Simulation summary

RPBE+SOC run on orthorhombic GaV3 (Cmmm) finished: calculated bandgap = 0.0 eV [lab value: GaV3 (Pm-3n): band gap = 0 eV (a metal, no gap)]
PBE+D3(BJ) run on trigonal AlAs2Ga2P(11-20) (P3m1), 6.0 Å film finished: calculated smallest valence-to-conduction band gap at the same k-point = 0.619 eV